Calculated properties

When HfTa2WC4 (space group R3m) is calculated with r2SCAN, the volume is 11 Å³ per atom.

We ran MACE-MPA-0 (machine-learned potential) on GeSi3 (space group P-4m2) (+1.5% biaxial strain in the (100) plane) and found that its volume is 22 Å³ per atom.

When InGa5As5Sb (space group P3m1) (+1.2% equibiaxial strain in (0001)) is calculated with LDA, the volume is 24 Å³ per atom.

We ran MEAM (force field) on SiC7 (space group P-43m) (+0.8% equibiaxial strain in (001)) and found that its volume is 6 Å³ per atom.

We ran PET-MAD-S 1.6 (machine-learned potential) on PtSn4 (space group Ccce) and found that its volume is 24 Å³ per atom. In the lab, it shows a volume of 23.39 Å³/atom (diffraction).

We ran r2SCAN+D3(BJ) on NaCl-type silver iodide and found that its volume is 28 Å³ per atom. In the lab, AgI (P6mm) shows a volume of 34.45 Å³/atom (diffraction).

When PbBaZr2O6 (space group P4/mmm) is calculated with PBEsol, the volume is 14 Å³ per atom.

When Nd2S2Te (space group P-3m1) is calculated with r2SCAN (remark: doubtful: the cell isn't fully relaxed), the volume is 29 Å³ per atom. When it is measured, the volume is 28.33 Å³/atom (diffraction).

We ran rigid-ion Morse (force field) on rhombohedral BaTiO3 (space group R3m) (+1.5% uniaxial strain along [0001]) (remark: doubtful) and found that its volume is 13 Å³ per atom. Experiment gives unstrained BaTiO3 (R3m) a volume of 12.83 Å³/atom (diffraction).

When Pt3NiAl4 (space group R3) is calculated with r2SCAN, the volume is 14 Å³ per atom.

When Mn9InGa2 (space group P-62m) (+1% equibiaxial strain in (0001)) is calculated with PBEsol (remark: doubtful), the volume is 12 Å³ per atom.

When ScAlN2 (space group P4/mmm) is calculated with PBE, the volume is 10 Å³ per atom.